{"compound": "trigonal CHf2N2V", "space_group": "#156", "method": "PET-OMat-S (machine-learned potential)", "volume [Å³/atom]": 11.0}
{"compound": "zinc-blende CdS", "space_group": "F-43m", "method": "PBE", "volume [Å³/atom]": 25.9, "experiment": "volume 24.81 Å³/atom (diffraction)"}
{"compound": "L12 Au3Pd", "method": "PBEsol", "volume [Å³/atom]": 16.3}
{"compound": "tetragonal As2BGa", "space_group": "#115", "system": "+1% biaxial strain in the (001) plane", "method": "PET-MAD-S 1.6 (machine-learned potential)", "volume [Å³/atom]": 18.2}
{"compound": "zinc-blende SeZn", "space_group": "#216", "system": "+0.8% biaxial strain in the (001) plane", "method": "PET-MAD-S 1.6 (machine-learned potential)", "volume [Å³/atom]": 22.9, "experiment": "unstrained SeZn (F-43m): volume 22.76 Å³/atom (diffraction)"}
{"compound": "rhombohedral C2TaTi", "space_group": "#160", "method": "PBEsol", "volume [Å³/atom]": 13.3}
{"compound": "PbF2", "space_group": "Fm-3m", "system": "at 15 GPa", "method": "PBE", "volume [Å³/atom]": 15.3, "experiment": "PbF2 (Fm-3m) at ambient pressure: volume 17.46 Å³/atom (diffraction)"}
{"compound": "orthorhombic Al3P2Sb", "space_group": "#44", "method": "PET-MAD-S 1.6 (machine-learned potential)", "volume [Å³/atom]": 23.2}